[EAM (force field)] TaCu2 (I4/mmm): V/N = 13.4 Å³/atom
[rev-vdW-DF2] S (Pnnm), +1.6% biaxial strain in the (010) plane: strain energy = 0.595 meV/atom, average in-plane stress (σ_xx + σ_yy)/2 (tensile > 0) = 0.314 GPa
[DFT-PBEsol] CsNpAgS3 (Cmcm), biaxial ε_∥ = +2.4%, (001) plane: magnetization M = 0.50 μ_B/atom
[DFT-PBEsol] LiO2I (C2/c): crystal density = 5.061 g/cm^3, mean nearest-neighbour (NN) spacing = 1.989 Å, a = 6.161 Å, lattice constant b = 6.197 Å, c-axis length = 6.370 Å, conventional-cell β = 116.5 degrees
[HSE06+D3] AgCN (P6mm): effective mass of electrons = 0.44 m₀
[PET-OMat-S (machine-learned potential)] AgCu2Bi4 (R-3m): formation energy per atom = 0.12 eV per atom
[PET-MAD-S 1.6 (machine-learned potential)] A15 V3Au (Pm-3n): V/N = 14.2 Å³/atom [experiment: V3Au (Pm-3m): volume = 15.57 Å³/atom (diffraction)]
[rev-vdW-DF2] 1T-HfS2, [0001] axis strained uniaxially by +1%: effective mass of electrons = 0.56 m₀
[DFT-r2SCAN] TaMoV2GeSi (Pm): formation energy per atom = -0.42 eV per atom
[DFT (LDA)] Ba2Pt2Au2BiAsSb2 (Pm) (remark: doubtful: it includes the strain energy of another functional's geometry): formation energy per atom = -0.68 eV per atom
[HSE06+D3] Ti2I5Br (Amm2): a = 6.341 Å, lattice constant b = 12.78 Å, c-axis length = 7.183 Å, crystal density = 4.622 g/cm^3, mean nearest-neighbour (NN) spacing = 2.683 Å, minimum distance from Br to its nearest neighbors = 2.515 Å
[PET-OMat-S (machine-learned potential)] FeTi2S4 (F-43m), biaxial ε_∥ = +3%, (111) plane: V/N = 18.6 Å³/atom
[r2SCAN+rVV10] HfTi2PtSe8 (P2/m), sheared by +2.4% between the [100] and [010] axes: mean nearest-neighbour (NN) spacing = 2.557 Å, minimum distance from Hf to its nearest neighbors = 2.628 Å, longest Hf bond length in the first coordination shell = 2.657 Å
[DFT-r2SCAN] VSnO4 (Pmc2_1): effective mass of electrons = 2.58 m₀
[DFT-HSE06] Ag5Au2 (I4/mmm): V/N = 17.7 Å³/atom
[DFT-r2SCAN] Ga4AlSb5 (Cm), [0001] axis strained uniaxially by +1.5%: V/N = 29.3 Å³/atom
[DFT (LDA)] CuMn2Se4 (C2/m) (remark: doubtful: the result may owe much to the strain of another method's geometry): density of states N(E) averaged over approximately E_F ± 0.2 eV = 0.719 states/eV per atom, spin polarization P close to the Fermi level = -5.80 %, maximum atom-resolved spin moment = 3.251 Bohr magnetons
[DFT-PBEsol] MgSc2Ge2 (P4/mbm), sheared by +0.75% between the [001] and [110] axes: density of states N(E) averaged over approximately E_F ± 0.2 eV = 0.347 states/eV per atom, strain energy = 0.269 meV/atom, shear component of the stress tensor = 0.616 GPa
[DFT-PBEsol] NiCr2TiO6 (R3): elastic stiffness constant C44 = 105.2 GPa, maximum atom-resolved spin moment = 2.475 Bohr magnetons, Poisson's ratio (Voigt–Reuss–Hill average) = 0.316, longitudinal wave velocity of the polycrystalline aggregate = 8.093 km/s, v_t (polycrystal) = 4.197 km/s, θ_D from elastic constants = 658.5 K
[DFT-r2SCAN] PtNiCu2Al6 (P3m1), biaxial ε_∥ = -0.5%, (0001) plane: a = 4.115 Å, c-axis length = 9.939 Å, crystal density = 6.183 g/cm^3, mean nearest-neighbour (NN) spacing = 2.435 Å, minimum distance from Pt to its nearest neighbors = 2.483 Å, longest Pt bond length in the first coordination shell = 2.851 Å
[DFT (LDA)] WCoNi2 (I4/mmm) (remark: doubtful: it includes the strain energy of another functional's geometry): formation energy per atom = -0.13 eV per atom
[DFT-r2SCAN] In2Ga2GeO8 (C2/m), biaxial ε_∥ = -2%, (001) plane: a = 12.70 Å, lattice constant b = 3.090 Å, c-axis length = 9.842 Å, crystal density = 5.955 g/cm^3, mean nearest-neighbour (NN) spacing = 1.874 Å, minimum distance from Ga to its nearest neighbors = 1.834 Å
[DFT (LDA)] Pb2CdNSb (P4/mmm): density of states N(E) averaged over approximately E_F ± 0.2 eV = 0.270 states/eV per atom
[SevenNet-0 (machine-learned potential)] ZnIrF6 (R-3): lowest q = 0 optical phonon frequency ν_opt (minus sign if imaginary) = 110.6 cm^-1
[DFT-HSE06] Mg3Hg2SeTe4 (R3m), biaxial ε_∥ = +1%, (0001) plane: a = 4.585 Å, c-axis length = 54.89 Å, crystal density = 5.302 g/cm^3, mean nearest-neighbour (NN) spacing = 2.771 Å, minimum distance from Mg to its nearest neighbors = 2.710 Å, longest Mg bond length in the first coordination shell = 2.811 Å
[DFT-r2SCAN] GaAlO3 (P2/m): theoretical electronic band gap = 2.98 eV [experiment: GaAlO3 (alloy, R-3c): band gap = 6.45 eV (film, XPS energy-loss onset)]
[GFN1-xTB (tight binding)] Si (Pm-3m), +2.25% biaxial strain in the (001) plane: V/N = 18.0 Å³/atom [experiment: unstrained Si (Fd-3m): volume = 20.02 Å³/atom (diffraction)]
[DFT (LDA)] Nb3Co2PtSi3 (P3m1) (remark: doubtful: it includes the strain energy of another functional's geometry): formation energy per atom = -0.41 eV per atom
[PET-OMAD-S (machine-learned potential)] 2H-AgAlO2, biaxial ε_∥ = +2.4%, (11-20) plane: strain energy = 15.22 meV/atom, average in-plane stress (σ_xx + σ_yy)/2 (tensile > 0) = 8.804 GPa
[DFT-r2SCAN] BaZrO3 (I4/mcm): theoretical min. direct gap = 3.724 eV [experiment: BaZrO3 (cubic perovskite, Pm-3m): smallest direct gap = 5.3 eV (Gamma-Gamma)]
[DFT-PBEsol] La2Pd4Pt2Al (C2/m): V/N = 18.5 Å³/atom
[BEEF-vdW] Sn3S2Te4 (P3m1): theoretical electronic band gap = 0.00 eV